DFT results

## La$_2$Zn$_{17}$ [R-3m]
PBE results
volume: 16.9 Å³/atom
observed: volume 16.89 Å³/atom (diffraction)

## Cd$_4$Zn$_2$SSe$_5$ [P3m1], -0.5% (0001) biaxial strain
LAK results
computed band gap: 1.51 eV

## Co$_2$RuO$_4$ [Imma], uniaxially strained by +2% along [010]
PBE results
lattice constant a: 5.530 Å
lattice constant b: 6.076 Å
lattice constant c: 8.561 Å
density: 6.533 g/cm³
mean distance to the nearest neighbour: 1.951 Å
shortest distance from Co to its first shell of neighbours: 1.933 Å

## LaCu$_4$Al$_8$ [I4/mmm]
PET-MAD-S 1.6 (machine-learned potential) results
remark: without LO-TO splitting
highest zone-center phonon frequency: 332 cm-1